DFT results

Compound  Space group  System  Functional  Remark  Result  measured
orthorhombic intermetallic Cu5NiSn2  Pmm2  Va(Cu)[0] center (site 2 of 3), 32-atom host supercell  GGA-PBE  -  mean density of states in a window of roughly ±0.4 eV centred on EF 0.391 states/eV per atom  -
hexagonal diamond silicon (10-11)  P6_3/mmc  H-passivated thin film, t = 10.3 Å  HSE06@PBE  -  E_vac − E_VBM 4.98 eV  -
MgBrI  P3m1  sheet, 1 layer  PBE+D3(BJ)  -  mean nearest-neighbour distance 2.777 Å; thickness d from the bottommost to the topmost atom 3.190 Å; unit-cell edge length a 3.990 Å  -
rhombohedral ordered YSc0.5Al0.5N2  R-3m  -  SevenNet-0 (machine-learned potential)  -  lowest zone-centre optic mode frequency (negative when imaginary) 100.6 cm⁻¹  -
trigonal B2NP (11-20)  P3m1  t_film = 7.2 Å  DFT-LDA  -  E_vac − E_VBM 5.14 eV  -
hexagonal ordered Mg0.5Zn0.5O (11-20)  P-6m2  t_film = 5.2 Å  r²SCAN  -  computed VBM–CBM gap 1.80 eV  Mg0.5Zn0.5O (alloy): band gap 4.5 eV (film)
Pb2Ge5Si5  P3m1  neutral Si vacancy (site 3 of 5), 36-atom cell, from the pure elements  PET-MAD-S 1.6 (machine-learned potential)  -  defect formation enthalpy ΔHf 3.48 eV  -
MgCdZn2O4  Amm2  -  GGA-PBEsol  doubtful  ⟨ε∞⟩ 5.314; static refractive index n(0) averaged over directions 2.305  -
monoclinic cobalt palladium silicide CoPdSi2 (010)  P2_1/m  t_film = 9.9 Å  PET-OMat-S (machine-learned potential)  -  γ_surf 1.68 J/m^2  -
LiMgPdSn-type VFeCoAl (110)  -  t_film = 6.0 Å  GGA-PBEsol  -  γ_surf 2.63 J/m^2  -
M-yttrium niobate  -  -  r²SCAN  -  unit-cell edge length a 7.083 Å; b-axis lattice constant 10.98 Å; c-axis length 5.093 Å; conventional unit-cell parameter β 131.8 degrees  a = 7.645, b = 10.999, c = 5.317 Å (structure refinement by Weitzel & Schröcke, on the paper's own axes)
Ni2GeSi  Pmn21  (100) surface, 5.1 Å film  GGA-PBE  -  mean density of states in a window of roughly ±0.2 eV centred on EF 0.529 states/eV per atom  -
monoclinic lead sesquioxide (010)  P2_1/c  t_film = 5.8 Å  r²SCAN  -  computed VBM–CBM gap 1.50 eV  -
orthorhombic ordered Ge0.5Si0.5O2 (010)  Cmmm  t_film = 12.4 Å  LAK  -  electron affinity χ 5.24 eV  -
tetragonal Ga2AlP2As (100)  I-4m2  t_film = 5.9 Å  HSE06@PBE  -  computed VBM–CBM gap 0.89 eV  -
trigonal iridium ditelluride  P-3m1  Si(Ir) center, 1 in every 9 substituted  PBE+D3(BJ)  -  unit-cell edge length a 3.945 Å; c-axis length 5.256 Å; mean dopant-site bond length (CN = 6) 2.722 Å; relative change in volume per atom 0.676 %  -